First-principles data

ZnSiN2 in R3m, +1.5% biaxial strain in the (10-10) plane / PBEsol / mean atomic volume 10.7 Å³/atom
YI3 in P-31m / HSE06 / computed minimum vertical band gap 3.720 eV
orthorhombic Ni6PtFe in Pmm2, no. 25, (001) in-plane biaxial strain of +1.5%, no out-of-plane cell relaxation / EAM (force field) / elastic strain energy 5.883 meV per atom / average in-plane normal stress (+ tensile, − compressive) 5.417 GPa
wurtzite CdTe in P63mc / r2SCAN / elastic stiffness c33 70.75 GPa / elastic stiffness c44 11.40 GPa / isotropic Poisson ratio (VRH) 0.346 / polycrystalline longitudinal sound velocity 3.220 km/s / v_t (polycrystal) 1.561 km/s / Θ_D (elastic) 159.1 K; vs experiment: CdTe (F-43m): Debye temperature 160 K (calorimetric, limit T to 0 K); CdTe (zincblende, F-43m): Poisson's ratio 0.41, longitudinal speed of sound 3.4 km/s (300 K), transverse speed of sound 1.7 km/s (300 K)
CuPt-ordered GaInAs2 in R3m, no. 160 / LDA / mean atomic volume 25.2 Å³/atom
cubic Os2Sc2O7 in Fd-3m, no. 227 / PBEsol (remark: doubtful) / mean atomic volume 10.8 Å³/atom
trigonal Cs3Sb2I9 in P-3m1, no. 164 / PBE / mean atomic volume 49.4 Å³/atom; vs experiment: volume 46.04 Å³/atom (diffraction)
rhombohedral ZnPb3S4 in R-3m, no. 166, at 6 gigapascals / PBEsol / mean atomic volume 21.3 Å³/atom
monoclinic Ni6PtCo3Fe2 in Pm, no. 6, ε_biax = +1% in the (010) plane / PBEsol / mean atomic volume 11.0 Å³/atom
BN in P-6m2, +4.5% biaxial strain in the (0001) plane / rev-vdW-DF2 / mean atomic volume 9.6 Å³/atom; vs experiment: unstrained BN (F-43m): volume 5.91 Å³/atom (diffraction)
Ti3V2Si3 in P63/mcm, -1% biaxial strain in the (10-10) plane / PBE / D(E) averaged from about 0.4 eV below to about 0.4 eV above E_F 0.659 states/eV per atom
monoclinic Co2PtPdO4 in C2/m, no. 12 / PBE / mean atomic volume 10.5 Å³/atom
cubic HfO2 in Fm-3m / LDA / mean atomic volume 10.3 Å³/atom; vs experiment: volume 11.15 Å³/atom (diffraction)
ZrCoBi in F-43m / PBE / lowest zone-center optical phonon frequency (negative if imaginary) 170.9 cm-1
CdI2, sheet, +3% biaxial strain in its plane / PBEsol / CBM depth below vacuum 3.95 eV
rhombohedral HfTiCSi in R3m, no. 160 / PBEsol / D(E) averaged from about 0.2 eV below to about 0.2 eV above E_F 0.390 states/eV per atom / Fermi-surface average of v_F 4.836 10⁵ m/s / Drude plasma energy ħω_p averaged over directions 4.667 eV / free-carrier plasma energy in the ab plane 4.944 eV / free-carrier plasma energy in the c direction 4.055 eV / (ρλ)_avg over directions 13.06 10⁻¹⁶ Ω m²
monoclinic Ga4TeSe2S in Cm, no. 8, ε_biax = -2.4% in the (001) plane / rSCAN / computed minimum vertical band gap 0.956 eV
monoclinic Ge3Si3N8 in Pm, no. 6, under uniaxial strain of -3% in the [001] direction, other dimensions fixed / PBE / harmonic mean of the directional hole effective masses 1.215 mₑ
monoclinic SnCdLa2O6 in P2_1/c, no. 14 / LDA / computed electronic band gap 1.14 eV
tetragonal NbBiCa2O6 in P4/mmm, no. 123 / MACE-MPA-0 (machine-learned potential) / mean atomic volume 15.2 Å³/atom
trigonal VZrHfTe6 in P3m1, no. 156 / optB88-vdW / magnetization M 0.14 μB per atom
monoclinic AlSc7N8 in P2/m, no. 10 / PBE / ρ_calc 4.212 g/cm³ / mean distance to the closest neighbouring atom 2.217 Å / unit cell dimension a 5.484 Å / b-axis lattice constant 3.161 Å / c lattice constant 10.47 Å / lattice angle β of the conventional cell 99.81 degrees
rhombohedral Sr2NF in R-3m, no. 166 / PBE / elastic stiffness c33 84.17 GPa / elastic stiffness c44 24.06 GPa / isotropic Poisson ratio (VRH) 0.251 / polycrystalline longitudinal sound velocity 4.687 km/s / v_t (polycrystal) 2.703 km/s / Θ_D (elastic) 332.1 K
trigonal Al4Se3S in P3m1, no. 156 / PET-MAD-S 1.6+D3(BJ) (machine-learned potential) / mean atomic volume 24.1 Å³/atom